With hybrid DFT (HSE06), we obtain for TlAlSb2 [P-4m2] a calculated band gap of 0.16 eV. With rev-vdW-DF2, we obtain for Ti2VS2Se4 [P3m1] a formation energy of -1.10 eV atom⁻¹. Calculations on Mo (molybdenum) [Im-3m] with rev-vdW-DF2 yield a DOS within ~0.2 eV of E_F of 0.639 states/eV per atom and a ⟨v_F⟩ of 7.993 10⁵ m/s. Calculations on TaHf2NbGe4 [Pmmm] (on the lattice of TaHf2NbSi4) with DFT (PBEsol) yield a mean distance to the closest neighbouring atom of 2.624 Å and a ⟨d⟩ from the Ge site to its 12 NNs of 2.868 Å. Calculations on NiSi2 (nickel disilicide) [Fm-3m] (uniaxial [111] strain of +2%) with DFT (PBE) yield a lowest zone-centre optic mode frequency (negative when imaginary) of 278.1 cm-1. With PET-MAD-S 1.6 (machine-learned potential), we obtain for Ta3VSe10 [Cm] a lowest zone-centre optic mode frequency (negative when imaginary) of -29.51 cm-1. With DFT (PBEsol), we obtain for BaNi2AsSb [I4mm] an atomic volume of 20.9 Å3/atom. Calculations on AlBN2 [Pmm2] with vdW-DF2 yield a hole eff. mass (directional harmonic avg.) of 1.764 m_e. When MgB2 (AlB2 type, P6/mmm) at ambient pressure is measured, the density is 2.55 g/cm³ (theoretical density). When MgB2 (hexagonal, P6/mmm) at ambient pressure is measured, a = 3.086, c = 3.524 Å. Calculations on AlB2-type magnesium diboride [P6/mmm] (at 9 GPa) with DFT (PBE) yield a lattice parameter along the a axis of 3.030 Å, a unit-cell edge length c of 3.423 Å, a crystallographic density D_x of 2.801 g/cm^3, a mean distance to the closest neighbouring atom of 1.982 Å, a minimum first-shell distance around Mg of 2.448 Å and a distance from magnesium to the furthest atom in its first coordination sphere of 2.448 Å. Experiment gives BP (F-43m) a volume of 11.68 Å³/atom (diffraction). With DFT-LDA, we obtain for BP (boron monophosphide) [P-6m2] an atomic volume of 15.1 Å3/atom. Calculations on ordered Ta1.5Nb1.5Si2 [Amm2] ((001) biaxial strain, ε = +0.8%) with DFT (PBE) yield a lattice parameter along the a axis of 3.549 Å, a b of 9.606 Å, a unit-cell edge length c of 9.460 Å, a crystallographic density D_x of 9.618 g/cm^3, a mean distance to the closest neighbouring atom of 2.554 Å and a minimum first-shell distance around Ta of 2.607 Å. Calculations on ordered CdS0.5Se0.5 [P3m1] ((0001) biaxial strain, ε = +0.5%) with DFT (PBEsol) yield an ε_zz (z normal to the (0001) plane) of -0.452 %. Calculations on BaCuNiSb2 [I-4m2] with DFT (PBEsol) yield a DOS within ~0.2 eV of E_F of 0.426 states/eV per atom. Calculations on InCuO [Cmme] with DFT (r2SCAN) yield a lattice parameter along the a axis of 5.875 Å, a b of 8.306 Å, a unit-cell edge length c of 4.382 Å, a crystallographic density D_x of 6.037 g/cm^3 and a mean distance to the closest neighbouring atom of 1.999 Å. Calculations on GeSSe [P21/m] with MACE-MPA-0 (machine-learned potential) (remark: doubtful: it includes the strain energy of another functional's geometry) yield a formation energy of -0.14 eV atom⁻¹. With DFT-LDA, we obtain for Fe6ZnSi [P2/m] a DOS within ~0.2 eV of E_F of 0.604 states/eV per atom, a spin polarization P close to the Fermi level of -3.24 % and a largest local magnetic moment (spin contribution) of 2.482 μ_B.